| formula | symmetry | case | method | atomic volume [Å³ per atom] | expt. |
|---|---|---|---|---|---|
| Cu3AsSeS3 | R3m | - | DFT (LDA) | 18.3 | - |
| Mo3N | P6322 | - | PET-OMat-S (machine-learned potential) | 13.3 | - |
| Ta2Nb2Pt | Cm | ε_[010] = +1.2%, uniaxial | BEEF-vdW | 17.8 | - |
| gurimite (Ba3V2O8) | - | - | revPBE0 | 16.3 | volume 15.79 Å³/atom (diffraction) |
| WZrS2Se2 | P3m1 | +1.6% isotropic strain within the (0001) plane | rVV10 | 22.6 | - |
| Cu2SiO3 | Cmc21 | - | DFT-PBEsol | 13.0 | - |
| Li2Ga2S2TeSe | C2 | - | r2SCAN-L | 22.7 | - |
| Na4KI5 | Immm | - | DFT-PBEsol | 34.9 | - |
| CaPd2Pb | Immm | - | optB88-vdW | 20.8 | - |
| In2Al2P3As | P-4m2 | - | DFT (LDA) | 22.8 | - |
| Y3Sb2Te | P-3m1 | - | DFT (LDA) | 27.7 | - |
| Ta2WRu | Fm-3m | - | AM05 | 15.9 | - |